DFT results

39R-SiC in R3m, uniaxially strained by +2.25% along [0001] by PBE+D3 => theoretical energy band gap 2.01 eV [experimental value: unstrained SiC (4H, P63mc): band gap = 3.25 eV (298 K)]
HfSSe in C2/m, under an applied pressure of 6 GPa by hybrid DFT (HSE06) (remark: doubtful: the step to a band edge, which was taken from another method's bands, may not hold here) => theoretical energy band gap 0.32 eV
Sn4IrLa2 in Amm2 by DFT (PBEsol) => theoretical energy band gap 0.00 eV
CaF2 in Fm-3m, +0.5% biaxial strain in the (111) plane by HSE06@PBE => theoretical energy band gap 9.80 eV [experimental value: unstrained CaF2 (Fm-3m): band gap = 12.5 eV]
Ga3In4As7 in R3m by DFT-LDA => theoretical energy band gap 0.00 eV
Ni3Co2Si10 in C2/m, (001) in-plane biaxial strain of -2% by DFT (PBE) => theoretical energy band gap 0.00 eV
Sn2In5Ag3Au2 in Cm, ε_biax = +2% in the (001) plane, all other strains zero by vdW-DF-C09 => theoretical energy band gap 0.00 eV
CuCa2O2Cl2 in I4/mmm, sheared by +1.2% between the [110] and [001] axes by DFT (PBEsol) => theoretical energy band gap 0.00 eV [experimental value: unstrained CuCa2O2Cl2 (I4/mmm): optical gap = 2.04 eV (charge-transfer peak in steady-state reflectivity at room temperature)]
NbMoAl10 in P312 by DFT (PBE) => theoretical energy band gap 0.00 eV
Ga4AlSb5 in R3m by LDA (VWN) => theoretical energy band gap 0.00 eV [experimental value: Al0.2Ga0.8Sb (alloy, F-43m): band gap = 0.94 eV (300 K, cast ingot, p-type 8.6e17 to 2.8e18 cm-3, optical)]
InBi3SeTe5 in Cm by DFT (r2SCAN) => theoretical energy band gap 0.66 eV
Mg2Pt3O8 in R-3m by DFT (PBE) => theoretical energy band gap 1.79 eV